Computed values

1. tantalum niobium selenide (TaNbSe) (P4/nmm): r2SCAN+rVV10 ΔEf -0.62 eV per atom
2. wurtzite AlSb: r2SCAN+rVV10 ΔEf -0.23 eV per atom; vs experiment: AlSb (F-43m): formation enthalpy -50.4 kJ/mol
3. Ag2HgGeSeS3 (Cm): DFT-r2SCAN ΔEf -0.28 eV per atom
4. CaTi2SnO6 (Pmc21): DFT-HSE06 ΔEf -2.77 eV per atom
5. Mg-Ag-Tl compound Mg₆Ag₅Tl (Cmmm): DFT-r2SCAN ΔEf -0.17 eV per atom
6. scandium nickel antimonide (Sc₁₂Ni₅Sb) (Immm): DFT-r2SCAN ΔEf -0.44 eV per atom
7. barium yttrium silver telluride (BaYAgTe₃) (Cmcm): r2SCAN+rVV10 ΔEf -1.49 eV per atom
8. cesium gallium phosphide (CsGaP) (Immm): DFT-HSE06 ΔEf -0.41 eV per atom
9. platinum thallium antimonide (Pt₂TlSb₃) (Pm): DFT-r2SCAN ΔEf -0.38 eV per atom
10. strontium aluminum silicide (Sr₃Al₂Si₂) (Immm): DFT-PBEsol ΔEf -0.42 eV per atom
11. SiO2 (Fd-3m): DFT-r2SCAN ΔEf -3.00 eV per atom; vs experiment: formation enthalpy -906 kJ/mol (β cristobalite, 298 K)
12. Ti4GaSn (P-6m2): DFT-PBEsol ΔEf -0.39 eV per atom
13. Cu₂CdSnTeS₃ (Cm): DFT-HSE06 ΔEf -0.46 eV per atom
14. gadolinium iridium oxide (Gd₆IrO₁₂) (R-3): DFT-r2SCAN ΔEf -3.15 eV per atom
15. Ge3Ir2Te3 (R-3): DFT-r2SCAN ΔEf -0.40 eV per atom
16. potassium scandium selenide (KScSe₂) (R-3m): DFT-r2SCAN ΔEf -1.88 eV per atom
17. zinc indium oxide (Zn₂In₂O₅) (Cm): DFT-r2SCAN ΔEf -1.66 eV per atom
18. Zr₄BN (Imma): DFT-r2SCAN ΔEf -0.91 eV per atom
19. CaAl₂(PO₄)₂F₂ (C2): r2SCAN+U ΔEf -3.21 eV per atom
20. PtAg7 (Fm-3m): revTPSS ΔEf -0.02 eV per atom
21. Nd-Au-In compound Nd₁₁Au₄In₉ (Cmmm): DFT-r2SCAN ΔEf -0.74 eV per atom
22. copper titanium oxide (CuTiO₃) (P-1): r2SCAN+U ΔEf -2.27 eV per atom
23. URuSi (Pnma): DFT-r2SCAN ΔEf -0.66 eV per atom
24. TaNb4C4 (C2/m): DFT-r2SCAN ΔEf -0.68 eV per atom
25. C14 WBe2 (P63/mmc): DFT-r2SCAN ΔEf -0.32 eV per atom
26. Y-Ni-Ga compound Y₃Ni₄Ga₄ (Immm): DFT-r2SCAN ΔEf -0.57 eV per atom
27. barium titanium oxide (Ba₂Ti₅O₉) (P4/mmm): r2SCAN+rVV10 ΔEf -3.21 eV per atom
28. MnBO₃ (C2/c): r2SCAN+U ΔEf -2.35 eV per atom
29. cadmium tin oxide (Cd₂Sn₃O₈) (C2/m): DFT-r2SCAN ΔEf -1.66 eV per atom
30. thallium cadmium tin sulfide (Tl₂CdSnS₄) (I-42m): r2SCAN+rVV10 ΔEf -0.58 eV per atom
31. orthorhombic PdSi: DFT-r2SCAN ΔEf -0.51 eV per atom; vs experiment: formation enthalpy -57.7 kJ/mol (298 K)
32. La-Ni-Al compound LaNi₂Al₃ (P6/mmm): DFT-r2SCAN ΔEf -0.59 eV per atom